Crystal	Symmetry	System	Theory	Result	observed
Ba2GaBi5	I4mm	Pb substituting for Bi (12-fold site), 1 in 20	PBEsol	a-axis length 6.975 Å; length of lattice vector c 10.59 Å; average distance from the dopant site to its 12 nearest neighbors 3.639 Å; lattice volume change on a per-atom basis 0.762 %	-
InGa5BAs7	R3m	-	PBEsol	a-axis length 3.960 Å; length of lattice vector c 68.36 Å	-
Pt2GeSi2	#2	-	r2SCAN	a-axis length 3.629 Å; unit-cell parameter b 5.992 Å; length of lattice vector c 7.872 Å	-
YTaGe	P4/nmm	Ga substituting for Ge, 1 in 8	r2SCAN	a-axis length 4.036 Å; length of lattice vector c 7.798 Å; average distance from the dopant site to its 9 nearest neighbors 2.909 Å; lattice volume change on a per-atom basis 0.436 %	-
Y2Ir3PtSi4	#21	As dopant on a Si site (site 3 of 3), site fraction 1/12	r2SCAN	a-axis length 5.778 Å; unit-cell parameter b 5.787 Å; length of lattice vector c 10.04 Å; average distance from the dopant site to its 5 nearest neighbors 2.532 Å; lattice volume change on a per-atom basis 0.585 %	-
HfZrS2Se2	-	Te substituting for S (next to 2 Hf and 1 Zr) in a sheet, 1 in 12	r2SCAN	a-axis length 3.749 Å; unit-cell parameter b 12.96 Å; distance between the outermost atomic planes 3.547 Å; average distance from the dopant site to its 3 nearest neighbors 2.908 Å; change in the in-plane area per atom 0.715 %	-
Ba2Ti2Fe2As4O	Fmmm	S substituting for As (next to 4 Ti), 1 in 12	r2SCAN	a-axis length 5.651 Å; unit-cell parameter b 5.654 Å; length of lattice vector c 26.98 Å; average distance from the dopant site to its 4 nearest neighbors 2.630 Å; lattice volume change on a per-atom basis -0.805 %	-
beta1-Cu3Al	#225	Rh dopant on a Cu site (next to 8 Cu), site fraction 1/24	r2SCAN	a-axis length 5.794 Å; average distance from the dopant site to its 8 nearest neighbors 2.583 Å; lattice volume change on a per-atom basis 0.549 %	-
Ag3O4	P21/c	-	r2SCAN	a-axis length 3.600 Å; unit-cell parameter b 9.238 Å; length of lattice vector c 5.676 Å; theoretical density 7.041 g cm⁻³; nearest-neighbor distance averaged over all atoms 2.036 Å; β angle of the conventional unit cell 104.4 °	a = 3.579, b = 9.208, c = 5.677 Å (X-ray diffraction, on the paper's own axes)
La3Rh2In3	P-62m	-	PBEsol	a-axis length 7.603 Å; length of lattice vector c 3.944 Å; theoretical density 8.133 g cm⁻³; nearest-neighbor distance averaged over all atoms 2.992 Å; mean bond length at the In site for 10-fold coordination 3.230 Å	-
RbCrS2O8	#147	P dopant on an O site (4-fold site), site fraction 1/24	r2SCAN	a-axis length 4.831 Å; length of lattice vector c 8.833 Å; mean distance between the dopant and the closest atom 2.031 Å; lattice volume change on a per-atom basis 6.847 %	-
Cu2GeS3	Imm2	Rh substituting for Ge, 1 in 5	r2SCAN	a-axis length 3.762 Å; unit-cell parameter b 11.05 Å; length of lattice vector c 5.240 Å; average distance from the dopant site to its 4 nearest neighbors 2.272 Å; lattice volume change on a per-atom basis -0.811 %	-